Calculated properties

formula  space group  method  remark  result  expt.
TmCuO2  R-3m, #166  HSE  4f levels left out  calculated E_g^dir 4.06 eV; calculated E_g^SOC 3.94 eV  -
NiPtS2Br2  P-3m1, #164  HSE  -  calculated E_g^dir 2.12 eV  -
TaNbO5  Cc, #9  r²SCANh  -  calculated E_g^dir 4.32 eV; calculated E_g^SOC 4.13 eV; theoretical density 7.04 g/cc; energy above the lowest-energy combination of other phases 2 meV atom⁻¹  -
BiTaOF6  Aem2, #39  r²SCANh  -  calculated E_g^dir 4.96 eV; calculated E_g^SOC 4.45 eV; theoretical density 6.19 g/cc; energy above the lowest-energy combination of other phases 67 meV atom⁻¹  -
bismuth copper oxyselenide  P4/nmm, #129  HSE  -  calculated E_g^dir 1.33 eV  -
AgAlSe2  Pna21  HSE  -  calculated E_g^dir 2.47 eV  AgAlSe2 (I-42d): band gap = 2.55 eV
Ca2VWO6  P21/c  r²SCAN+U  -  calculated E_g^dir 0.94 eV  -
CoTiN2  I-42d, #122  HSE  -  calculated E_g^dir 2.34 eV  -
Li3GeSb3Te7  R3  HSE  -  calculated E_g^dir 1.21 eV  -
Tl2PdAs4Se6S2  P-1  HSE  -  calculated E_g^dir 1.63 eV; calculated E_g^SOC 1.45 eV  -
Zn10Si9As14P2Te4  C2  r²SCANh  -  calculated E_g^dir 1.95 eV; calculated E_g^SOC 1.78 eV; theoretical density 4.82 g/cc; energy above the lowest-energy combination of other phases 34 meV atom⁻¹  -
Gd2MgBe2Si2O10  P21/c, #14  HSE  -  calculated E_g^dir 6.74 eV; calculated E_g^SOC 6.48 eV  -
Sr2WO5  Pnma  r²SCANh  -  calculated E_g^dir 4.21 eV; calculated E_g^SOC 4.16 eV; theoretical density 6.70 g/cc; energy above the lowest-energy combination of other phases 13 meV atom⁻¹  Sr2WO5 (Pna21): band gap = 4.0 eV (powder, UV-vis diffuse reflectance)
AlSiS3  C2/m  HSE  -  calculated E_g^dir 3.66 eV  -
BaSrGe  Pnma  HSE  -  calculated E_g^dir 0.33 eV; calculated E_g^SOC 0.34 eV  -
Mn2GeO6  P42/mnm, #136  HSE  -  calculated E_g^dir 2.27 eV; calculated E_g^SOC 2.27 eV; theoretical density 5.60 g/cc; energy above the lowest-energy combination of other phases 4 meV atom⁻¹  -